DFT results

| Compound | Space group | System | experiment | Functional | Calculated band gap [eV] |
|---|---|---|---|---|---|
| cubic CdZn3Se4 | No. 215 | on the lattice of CdZn3S4 | CdZn3Se4 (alloy, F-43m): band gap = 2.46 eV (film, 15 K, photoluminescence) | HSE06@PBE | 2.66 |